Experiment gives CuCNS (P63mc) a = 3.85, c = 10.938 Å. DFT (r2SCAN) gives beta-CuCNS (P6₃mc) a lattice parameter a of 3.785 Å and a length of lattice vector c of 10.92 Å.
DFT (r2SCAN) predicts that substitutional Na on the Rb site in α-rubidium azide (sublattice concentration 1/8) has a lattice parameter a of 6.232 Å, a length of lattice vector c of 7.321 Å, an average distance from the impurity site to the 8 nearest atoms of 2.843 Å and a change in cell volume per atom of -4.082 %.
HSEsol predicts that the (110) surface plane of Mg₅ZnO₆ (P4̄m2) (7.9 Å thin film) has a calculated Eg^dir of 3.561 eV.
rVV10 gives a neutral Pt interstitial in PtSeTe (P3m1) (45-atom cell) a density of states within about 0.4 eV of the Fermi energy of 0.420 states/eV per atom.
r²SCAN+rVV10 gives Sc4SbTe4 (C2/m) a density of states within about 0.4 eV of the Fermi energy of 0.373 states/eV per atom.
hybrid DFT (HSE06) predicts that substitutional O on the N site (site 2 of 2) in Ga₇N₂P₂As₃ (P1) (sublattice concentration 1/4) has a calculated largest Eg near the Fermi energy of 1.046 eV and a calculated HOMO-LUMO gap of 0.000 eV.
r²SCAN+rVV10 gives Cs2KMoF6 (Fm-3m) a maximum site-projected spin moment of 1.970 Bohr magnetons.
hybrid DFT (HSE06) gives the (112̄0) surface plane of Ni₂Cu₂Al₃ (R3m) (6.7 Å thin film) a calculated energy gap of 0.00 eV.